With PET-OMat-S (machine-learned potential), we obtain for ZrVC2 (space group P4/mmm) a bulk elastic modulus of 237 GPa.
With PBEsol, we obtain for a 2D sheet of Se4SnV (uniaxial strain of -1% in the sheet plane, transverse to the shortest primitive vector) a unit cell dimension a of 3.487 Å, a unit-cell edge length b of 6.500 Å, a ⟨d_NN⟩ of 2.523 Å, a distance between the outermost atomic planes of 3.137 Å, a minimum first-shell distance around Se of 2.472 Å and a distance from selenium to the furthest atom in its first coordination sphere of 2.703 Å.
Calculations on ordered Sn0.5Si0.5O2 (space group P63mc) with PBEsol yield an E_f of -1.98 eV/atom.
With LDA, we obtain for C2PbSi (space group P3m1) a calculated band-gap energy of 0.27 eV.
Calculations on Al2PAs (space group R3m) with PET-MAD-S 1.6 (machine-learned potential) yield an elastic constant C44 of 38.32 GPa.
Calculations on As2NiV (space group Pmn21) with PBEsol yield a V/N of 14.3 A^3/atom.
Calculations on CGaGeTa (space group R3m) (using the GaVCGe cell parameters) with RPBE yield a calculated band-gap energy of 0.00 eV.
Calculations on CsBiF6 (space group R-3) with PBE (remark: doubtful) yield a unit cell dimension a of 8.307 Å. Measurements on CsBiF6 (R-3) find a = 7.93, c = 8.27 Å (powder).